| formula | symmetry | method | remark | result | expt. |
|---|---|---|---|---|---|
| alpha-B6O | - | MS2 | - | bulk modulus 241 GPa | bulk modulus = 230 GPa (polycrystal) |
| Cs2HgSn3Se8 | P2_12_12_1 | r2SCAN+D4 | - | lattice constant a 8.010 Å; lattice constant b 12.807 Å; lattice constant c 18.663 Å | a = 7.92, b = 12.666, c = 18.538 Å (293 K, diffraction, on the paper's own axes) |
| gamma-Ge3N4 | Fd-3m | revPBE | - | lattice constant a 8.352 Å | a = 8.213 Å (powder, X-ray diffraction) |
| β-Mg2Si | - | revPBE+D3 | - | lattice constant a 6.232 Å | a = 6.35 Å (diffraction) |
| ScSI | Pmmn | optB88-vdW | - | lattice constant a 3.910 Å; lattice constant b 5.083 Å; lattice constant c 8.923 Å | - |
| Ti3GeC2 MAX phase | - | BEEF-vdW | the same as without the splitting, since it is a metal in BEEF-vdW | highest phonon at Γ with LO-TO splitting 655 cm⁻¹ | - |
| filled skutterudite LaRu4Sb12 | - | PBE0 | - | bulk modulus 112 GPa | bulk modulus = 98 GPa |
| red bronze KMo3O9 | - | BEEF-vdW | - | volume 14.8 Å³/atom | volume = 13.59 Å³/atom (diffraction) |
| BaEu2ZnO5 | Pnma | HSEsol | - | lattice constant a 12.387 Å; lattice constant b 5.717 Å; lattice constant c 7.114 Å | a = 12.536, b = 5.791, c = 7.179 Å (powder X-ray Rietveld refinement, on the paper's own axes) |
| cubic Laves phase ZrCr2 | - | rVV10 | - | lattice constant a 7.169 Å | a = 7.193 Å (MgCu2 type) |
| alpha-TiPt | - | GGA-PBE | - | lattice constant c 4.881 Å | a = 4.592, b = 2.761, c = 4.838 Å (powder, on the paper's own axes) |
| Tl4Ta2S11 | P-1 | revTPSS | - | theoretical least direct gap 1.57 eV | - |
| fluorite-type LaH2 | Fm-3m | GGA-PBEsol | - | volume 14.6 Å³/atom | volume = 15.09 Å³/atom (diffraction) |
| LaNi | Cmcm | PBE0 | - | volume 22.9 Å³/atom | - |
| Nd2Ti2O7 | P2_1 | LDA | - | static permittivity 34.7 | static permittivity = 36 (ceramic, at 9.1 GHz) |
| GdIr2 | Fd-3m | MACE-MPA-0 (a learned potential that was trained on PBE), at its own relaxed structure and not DFT's | - | volume 18.4 Å³/atom | volume = 17.93 Å³/atom (diffraction) |